Compound, Symmetry, Method, Volume per atom [Å^3/atom], lab value
Ce₄GeTe₃, I4/mmm, r²SCAN+rVV10, 32, -
fluorite-type PtSn₂, -, DFT (r2SCAN), 23, volume 22.19 Å³/atom (diffraction)
zirconium monotelluride, P4/nmm, DFT (r2SCAN), 26, ZrTe (P-6m2): volume 23.68 Å³/atom (diffraction)
RbAg₃Te₂, C2/m, r²SCAN+rVV10, 28, volume 28.47 Å³/atom (diffraction)
CsDyCdSe₃, Cmcm, hybrid DFT (HSE06), 32, "volume 31.00 Å³/atom (153 K, diffraction)"
Zr₈CN₂, C2/m, DFT (r2SCAN), 18, -
Ti₃Al₇, C2/m, DFT (r2SCAN), 16, -
Y₄Mg₃Pt₂, P2/m, DFT (r2SCAN), 25, -
CaHfN2, R-3m, DFT (r2SCAN), 13, -
Y₃C₂, P3̄m1, DFT (r2SCAN), 21, -
BaMn(CO3)F2, P63/m, r²SCAN+U, 13, volume 12.95 Å³/atom (diffraction)
ThRh₂Ge₂, I4/mmm, DFT (r2SCAN), 18, -
Fe11Rh5, P4/mmm, DFT (r2SCAN), 13, -
gallium orthoniobate, C2/m, r²SCANh, 12, GaNbO4 (C2): volume 12.59 Å³/atom (diffraction)
dihafnium selenide, P4/nmm, r²SCAN+rVV10, 21, -
NaNd(SO₄)₂, P1̄, DFT (r2SCAN), 13, volume 13.00 Å³/atom (diffraction)
Ge2Te3, C2/m, r²SCAN+rVV10, 35, -
hafnium indium carbide MAX phase, -, DFT (r2SCAN), 18, -
Zn₂Sn₂SbP₃, C2, r²SCAN+rVV10, 24, -
Nb₂NiAs, P2₁/m, DFT (r2SCAN), 15, -
Mg₂Zn₃SeS₄, I4̄m2, DFT (r2SCAN), 21, -
MgZr₄O₉, C2/m, DFT (r2SCAN), 12, -
Sc₇Al₂₄SbN₃₂, Cmm2, r²SCANh, 11, -
FeTa₃S₆, P6₃22, r²SCAN+U, 18, -